Calculated properties

[r²SCAN] Sc2BiSe (space group P6_3/mmc), (10-10)-oriented surface: γ_surf = 0.73 J m-2
[HSE06, as a correction to r2SCAN+rVV10] AgCdInS3 (space group Cm), (0 1 0)-oriented surface: HSE06 ionization potential = 6.07 eV, EA (HSE06, most stable surface) = 4.75 eV
[r²SCAN] HfAuGa (space group P-6m2), (0001) surface: Ead of F using r²SCAN = -3.265 eV
[HSE06] hexagonal Li2O2 (space group P63/mmc): calculated energy gap = 4.44 eV; vs expt.: optical gap 3.0 eV (powder, 295 K, UV/Vis diffuse reflectance)
[r²SCAN] LaGa2 (space group P6/mmm), (0001) surface: γ_surf = 1.40 J m-2
[r2SCAN+rVV10] ordered Sc0.25Ga0.75N (space group Cm), (1 1 -1)-oriented surface (remark: from the mean of two faces 2.2 eV apart): χ (semilocal DFT) = 2.78 eV, ionization potential (semilocal DFT) = 5.36 eV
[r2SCAN+rVV10] PbMgCdO4 (space group P4_122): density ρ = 7.29 g cm⁻³, signed distance to the hull of all other phases (positive above) = 7 meV per atom, cohesive energy per atom = 4.22 eV per atom
[r²SCAN] Dy3Ag4Sn4 (space group Immm) (remark: 4f moments left out): net magnetization = 0.00 μB/atom